DFT results

compound & space group & system & functional & result & measured \\
\hline
MgHg2N2 & I4/mcm & - & GGA-PBE & calculated band gap 0.00 eV & - \\
InAlO$_{3}$ & R32, No. 155 & ordering with R32 symmetry, 75% of pairs unlike & r²SCAN & calculated band gap 2.96 eV & - \\
BeSc$_{3}$PS$_{4}$ & P-43m, No. 215 & - & GW (G0W0@PBE) & calculated direct gap E$_{g}$,dir 2.291 eV & - \\
copper(II) oxide & Fm-3m, No. 225 & - & rev-vdW-DF2 & volume 9.4 Å³ per atom & CuO (C2/c): volume 10.13 Å³/atom (diffraction) \\